Computed values

a hybrid's calculation of manganese's light (HSE06 ΔSCF on r2SCAN+U's structure, scaled to measurement) run on monoclinic LiZn2GaO4 (space group Pc) finished: energy of Mn²⁺'s emission = 2.33 eV
r2SCAN+rVV10 run on La2P (space group Fm-3m) finished: net magnetic moment = 0.0 μB/atom
PBEsol run on doped AlGaIn2As3P layer (d = 0.5 µm, N = 1·10¹⁵ cm⁻³) finished: energy above the binaries = 41.3 meV per atom
HSE06 run on triclinic BaSb2F12 (space group P-1) finished: computed least direct gap = 7.38 eV, computed band gap with spin-orbit coupling = 7.39 eV
r2SCAN, with faces that a learned potential relaxed and DFT didn't run on hexagonal TmGaO3 (space group P63cm) finished: formation energy of a 5 nm particle, from slabs that a learned potential relaxed and DFT didn't = -2.943 eV per atom
Our DFT code (PBEsol) run on Si: silicon with 1 As and 1 C added, and 3 Si removed, structure 323f51 finished: energy from the start = -0.24 eV
r²SCAN run on orthorhombic CeNiGa2 (space group Cmcm) (remark: the magnetic order is undecided) finished: largest atomic moment = 0.94 μB, magnetisation = 0.16 T, size of the spin polarisation at Fermi level = 43 %, lead of parallel spins over the best other order = 1 meV per magnetic atom
r²SCAN run on orthorhombic CsRbZnO2 (space group Ima2) finished: energy above competing phases = 22 meV/atom
r2SCAN+rVV10 run on InZrF7 (space group P21) finished: formation energy = -3.5 eV/atom
LDA run on tetragonal Zr2CoAu2 (space group I4/mmm) finished: density = 12.45 g/cm³, states at Fermi level = 0.58 per eV per atom
r²SCAN run on hexagonal Ru2B4H (space group P-6m2), spin-unpolarized finished: density = 7.22 g/cm³, cohesive energy = 5.71 eV/atom, states at Fermi level = 0.46 per eV per atom
VASP (PBEsol) run on C-doped GaP (8×10¹⁶ cm⁻³) under +0.6% strain finished: binding energy = 43.7 meV, rms radius = 2.55 nm, freeze-out temperature = 157 K